{"compound": "HfTa3Nb4", "space_group": "I4/mmm", "method": "PET-OMat-S (machine-learned potential)", "transverse speed of sound in a polycrystal [km/s]": 1.306, "elastic Debye temperature [K]": 166.7}
{"compound": "Zr3IrCoNiAl3", "space_group": "P-62m", "method": "SevenNet-0 (machine-learned potential)", "transverse speed of sound in a polycrystal [km/s]": 1.613, "elastic Debye temperature [K]": 213.7}
{"compound": "Nb4W2Si3Ge", "space_group": "Immm", "method": "PET-MAD-S 1.6 (machine-learned potential)", "transverse speed of sound in a polycrystal [km/s]": 3.362, "elastic Debye temperature [K]": 447.3}
{"compound": "Al5PAs2Sb2", "space_group": "I-4m2", "method": "DFT (PBEsol)", "transverse speed of sound in a polycrystal [km/s]": 3.065, "elastic Debye temperature [K]": 348.4}
{"compound": "Co3Ru4Cu5", "space_group": "P3m1", "method": "DFT (PBEsol)", "transverse speed of sound in a polycrystal [km/s]": 3.100, "elastic Debye temperature [K]": 450.1}
{"compound": "Rb2NaFeBr6", "space_group": "Fm-3m", "method": "DFT (PBEsol)", "remark": "not the ground state", "transverse speed of sound in a polycrystal [km/s]": 1.484, "elastic Debye temperature [K]": 157.6}
{"compound": "USnS", "space_group": "P4/nmm", "method": "DFT (PBEsol)", "transverse speed of sound in a polycrystal [km/s]": 2.388, "elastic Debye temperature [K]": 284.2}
{"compound": "Ni8Zn", "space_group": "I4/mmm", "method": "r2SCAN meta-GGA", "transverse speed of sound in a polycrystal [km/s]": 3.209, "elastic Debye temperature [K]": 483.8}
{"compound": "SRO", "space_group": "P2_1/m", "method": "DFT (PBEsol)", "transverse speed of sound in a polycrystal [km/s]": 3.348, "elastic Debye temperature [K]": 481.3, "expt.": "SrRuO3 (Pnma): transverse speed of sound = 3.083 km/s (polycrystal, 295 K, experimental column of Table IV); SrRuO3 (orthorhombic distorted perovskite, Pnma): Debye temperature = 368 K (ceramic, calorimetric, thermal relaxation calorimetry)"}
{"compound": "In2MoWN6", "space_group": "R3", "method": "DFT (PBEsol)", "transverse speed of sound in a polycrystal [km/s]": 2.872, "elastic Debye temperature [K]": 418.3}
{"compound": "Ti2MoRh", "space_group": "Pm-3m", "method": "MACE-MPA-0 (machine-learned potential)", "transverse speed of sound in a polycrystal [km/s]": 2.853, "elastic Debye temperature [K]": 384.7}
{"compound": "Pt3Mn4", "space_group": "R3", "method": "r2SCAN meta-GGA", "remark": "not the ground state", "transverse speed of sound in a polycrystal [km/s]": 2.095, "elastic Debye temperature [K]": 282.1}
{"compound": "VNi6Ge6", "space_group": "P6/mmm", "method": "r2SCAN meta-GGA", "transverse speed of sound in a polycrystal [km/s]": 3.055, "elastic Debye temperature [K]": 433.2}
{"compound": "Y4AsSb2Se", "space_group": "Imma", "system": "Imma ordering, 62% unlike pairs", "method": "PET-OMat-S (machine-learned potential)", "transverse speed of sound in a polycrystal [km/s]": 2.612, "elastic Debye temperature [K]": 287.1}
{"compound": "Mn2Fe5Zn", "space_group": "I4/mmm", "method": "DFT (PBEsol)", "remark": "doubtful", "transverse speed of sound in a polycrystal [km/s]": 3.477, "elastic Debye temperature [K]": 520.5}
{"compound": "EuPt", "space_group": "P63/mmc", "method": "HISS", "transverse speed of sound in a polycrystal [km/s]": 1.581, "elastic Debye temperature [K]": 176.0}